Simulation summary

chalcopyrite CuGaS2 by r2SCAN0 => high-frequency relative permittivity 5.96; vs measured: electronic permittivity 6.15 (chalcopyrite)
NaCl-type SrSe by BLYP => high-frequency relative permittivity 4.92; vs measured: electronic permittivity 4.8 (rock-salt)
beta-LiGaO2 by PBE => high-frequency relative permittivity 3.33; vs measured: electronic permittivity 3.03 (along a, by spectroscopic ellipsometry)
cubic Sc2O3 in Ia-3, no. 206 by LDA => high-frequency relative permittivity 4.67; vs measured: electronic permittivity 3.96 (square of refractive index)
(NH4)6Sb4(SO4)3F12 in P3, no. 143 by PBE (remark: it relaxed far from the starting structure) => high-frequency relative permittivity 2.51
BiMg2VO6 in Pnma by PBEsol => high-frequency relative permittivity 4.10
columbite CaNb2O6 by BLYP => high-frequency relative permittivity 4.55
chalcostibite CuSbS2 in Pnma, no. 62 by RPBE => high-frequency relative permittivity 13.1
α-Bi2O2(SeO3) by r2SCAN0 => high-frequency relative permittivity 4.16
thenardite (Na2SO4) in Fddd, on the r2SCAN+D4 structure by r2SCAN => high-frequency relative permittivity 2.20
antifluorite Mg2Ge in Fm-3m by revPBE => high-frequency relative permittivity 17.0; vs measured: electronic permittivity 13.9
B1 BaO by r2SCANh => high-frequency relative permittivity 3.71; vs measured: electronic permittivity 3.83
MnNb2O6 in Pbcn, no. 60 by RPBE => high-frequency relative permittivity 6.21
rutile TiO2 in P4_2/mnm, no. 136 by HSE06 => high-frequency relative permittivity 6.01; vs measured: electronic permittivity 7.33 (rutile, low temperature)
Gd-211 (BaGd2CuO5) by BLYP => high-frequency relative permittivity 6.42
alpha-CsCl in Pm-3m, no. 221 by BLYP => high-frequency relative permittivity 2.59; vs measured: electronic permittivity 2.6 (CsCl type, infrared reflectivity oscillator fit)
sellaite (MgF2) by r2SCAN0 => high-frequency relative permittivity 1.89; vs measured: electronic permittivity 1.9 (rutile)
BaSm2ZnO5 in Pnma, no. 62 by HSE06+D3 => high-frequency relative permittivity 4.10
orthorhombic I by HSEsol => high-frequency relative permittivity 8.18
cubic perovskite LiBaF3 by HSEsol => high-frequency relative permittivity 2.49
LiFePO4 in Pnma, on the r2SCAN structure by HSE06 (remark: on the structure from r²SCAN) => high-frequency relative permittivity 2.93
rutile ZnF2 in P42/mnm, on the r2SCAN+D4 structure by r2SCAN => high-frequency relative permittivity 2.42
rocksalt SrS by LDA => high-frequency relative permittivity 4.99; vs measured: electronic permittivity 4.36 (rock-salt)
orthorhombic CuGeO3, geometry from r2SCAN with Grimme's D3 correction by HSE06 (remark: on the structure from r²SCAN+D3) => high-frequency relative permittivity 3.47; vs measured: electronic permittivity 3.5 (along x, axis labelled x in source)
chalcopyrite ZnSiP2 in I-42d, no. 122, using the r²SCAN-relaxed structure by PBEsol (remark: on the structure from r²SCAN) => high-frequency relative permittivity 10.8; vs measured: electronic permittivity 9.68 (along c, 300 K, infrared reflectivity)
α-BeO by r2SCAN+D3 => high-frequency relative permittivity 2.95; vs measured: electronic permittivity 2.95 (wurtzite)
RbCoF3 in Pm-3m by PBE+D3 => high-frequency relative permittivity 3.13; vs measured: electronic permittivity 2.18 (infrared reflectivity fit)
stibnite Sb2S3 in Pnma by PBE0 => high-frequency relative permittivity 8.71; vs measured: electronic permittivity 7.2 (in the basal plane, 320 K, infrared reflectance)
TlCl in Pm-3m by r2SCAN => high-frequency relative permittivity 4.93; vs measured: electronic permittivity 5.1 (square of refractive index)
Ca3Ga3TaSi2O14 in P321, no. 150 by RPBE => high-frequency relative permittivity 3.45
Sr3Ga3TaSi2O14 in P321, no. 150 by r2SCAN0 => high-frequency relative permittivity 3.00
brucite Mg(OH)2 by PBE+D3 => high-frequency relative permittivity 2.66; vs measured: electronic permittivity 2.5 (brucite, single crystal, along c, square of measured refractive index)